Simulation summary

CuGaTeO₆ (P4₂nm, no. 102) was studied in r2SCAN+U, where its largest atomic moment equals 1.04 μB, its magnetisation equals 0.00 T and its lead of parallel spins over the best other order equals -38 meV per magnetic atom. Within r2SCAN, with a whole hole, Ba4N2Cl5 (Immm) is found to have a cross-section at the first peak of the N K edge with a whole hole of 0.626 Mb, a first peak of the N K edge with a whole hole of 396.93 eV, a first inflection of the N K edge with a whole hole of 396.5 eV and a tallest peak of the N K edge with a whole hole of 400.7 eV. LaSnSbO₆ (P312, no. 149) was studied in r2SCAN meta-GGA, where its lattice thermal conductivity in its best direction at 300 K by the Boltzmann equation in r2SCAN equals 9.42 W/(m K). Within r2SCAN meta-GGA, lithium lanthanum iridium oxide (LiLa₂IrO₆) (P2₁/c, no. 14) is found to have a net moment of 0.00 μB/atom. Within r2SCAN meta-GGA, silver zirconium telluride (Ag₃ZrTe₄) (P4̄3m, no. 215) is found to have a free path beyond which half of the heat is carried at 300 K by the Boltzmann equation in r2SCAN of 30.0 nm and a share of the heat-carrying phonons' scattering that is by four-phonon collisions at 300 K by the Boltzmann equation in r2SCAN of 22.7 %. HgCd2S3 (Imm2) was studied in HSE06 hybrid DFT, where its computed band gap equals 1.48 eV. Within r2SCAN meta-GGA, scandium rhodium selenide (Sc₇Rh₂Se₂) (Imm2, no. 44) is found to have a density of 5.06 g/cm³, an energy above competing phases of -14 meV/atom, a cohesive energy of 5.10 eV/atom and a states at Fermi level of 0.66 per eV per atom. Cu3V2O8 (P-1) was studied in PBE0, where its computed band gap equals 4.21 eV. In the lab, it shows a band gap of 2.18 eV (powder, diffuse reflectance).